Calculated properties

BiNO4 (Aem2) was studied in LDA, where its computed band gap equals 2.52 eV.
A (100) slab of CoIr2Mo (I4/mmm, no. 139) (7.6 Å film) was studied in GGA-PBEsol, where its computed band gap equals 0.00 eV.
A (100) slab of TlSe-type In0.5Ga0.5Te (I4/mcm, no. 140) (4.1 Å film) was studied in HISS, where its computed band gap equals 1.04 eV.
Within r²SCAN, a (010) slab of potassium tetrafluoromanganate(III) (KMnF4) (P21/c, no. 14) (7.7 Å film) is found to have a computed band gap of 1.86 eV.
A (10-10) slab of Ag7Pd2 (P-31m, no. 162) (12.8 Å film) was studied in GGA-PBEsol, where its computed band gap equals 0.00 eV.
In5P3S3 (Pmm2) was studied in GGA-PBEsol, where its computed band gap equals 0.69 eV.
Within HSE, RuPtNi2 (I-4m2) is found to have a computed band gap of 0.00 eV.
Within r2SCAN+SOC, the (001) surface of Ba3CaMg (Cmcm) (6.2 Å film) is found to have a computed band gap of 0.00 eV.
Within HSE, a (010) slab of Al2GaN3 (Cc, no. 9) (14.1 Å film) is found to have a computed band gap of 3.74 eV. Experiment gives Al2GaN3 (alloy, P63mc) a band gap of 4.87 eV (film, optical transmittance and reflectance).
Within HSE03, a (100) slab of chromium diphosphide (CrP2) (C2/m, no. 12) (17.6 Å film) is found to have a computed band gap of 0.00 eV.
ordered Ga0.5Al0.25In0.25P0.75As0.25 (Cm, no. 8) was studied in GGA-PBEsol, where its computed band gap equals 1.12 eV.
Within HSE, Zn6Au3Ca2 (P-62m, no. 189) is found to have a computed band gap of 0.00 eV.
The (110) surface of Sr4RhAg (C2/c) (14.3 Å film) was studied in r²SCAN, where its computed band gap equals 0.00 eV.
ordered Cs2BaCl2I0.5Br1.5 (Amm2, no. 38) was studied in HSE, where its computed band gap equals 5.02 eV.
A (110) slab of BiPd4Pt4 (I4/mmm, no. 139) (12.0 Å film) was studied in MS-PBEl, where its computed band gap equals 0.00 eV.
A (110) slab of NiTiHf2 (P4/mmm, no. 123) (8.8 Å film) was studied in SG4, where its computed band gap equals 0.00 eV.
The (10-10) surface of Hf3Co2Zn3 (P-62m) (11.6 Å film) was studied in HSE, where its computed band gap equals 0.00 eV.
Within HSE, BiCaO2Br (P21/m, no. 11) is found to have a computed band gap of 4.29 eV.
Within sX-LDA, Cd2PbSTe2 (P3m1, no. 156) is found to have a computed band gap of 1.21 eV.
A (001) film of BiNbZr3 (about 11 Å thick (on the ordered crystal's own axes)) was studied in WC, where its computed band gap equals 0.00 eV.
Within HSE, a (010) slab of Zn2Ag5Ba (Immm, no. 71) (3.8 Å film) is found to have a computed band gap of 0.00 eV.
The (0001) surface of Ni3AuSb8 (R-3) (7.3 Å film) was studied in HSE, where its computed band gap equals 0.00 eV.
Within GGA-PBEsol, a (010) slab of Ir5Mo (C2/m, no. 12) (7.7 Å film) is found to have a computed band gap of 0.00 eV.
Au2GeO3 (Cc, no. 9) was studied in M05, where its computed band gap equals 2.58 eV.
Within HSE, a (100) film of Sn2InNi2 (about 9 Å thick ({100} on the underlying tetragonal axes)) is found to have a computed band gap of 0.00 eV.
Within HSE, a (100) slab of ZnHf2Si (P21/m, no. 11) (9.9 Å film) is found to have a computed band gap of 0.00 eV.
A (100) film of Ga5Mn2 (about 9 Å thick, with In for the outermost Ga) was studied in r²SCAN, where its computed band gap equals 0.00 eV.
Within HISS+SOC, ordered FrBr0.4I0.6 (C2/m, no. 12) is found to have a computed band gap of 4.46 eV.
Pd2CeSi2 (I4/mmm, no. 139) was studied in r²SCAN, where its computed band gap equals 0.00 eV. Experimentally, it has a band gap of 0 eV (a metal, no gap).
The (101) surface of Ag2HgI4 (I-42m) (11.3 Å film) was studied in r²SCAN, where its computed band gap equals 1.95 eV. As measured, Ag2HgI4 (I-4) has a band gap of 2.45 eV (nanostructure, diffuse reflectance).
Within LDA, the (100) surface of Sc2Ti2Ge2N (I4/mmm) (10.0 Å film) is found to have a computed band gap of 0.00 eV.
A (11-20) slab of IrV2C (R3m, no. 160) (4.2 Å film) was studied in HSEsol, where its computed band gap equals 0.00 eV.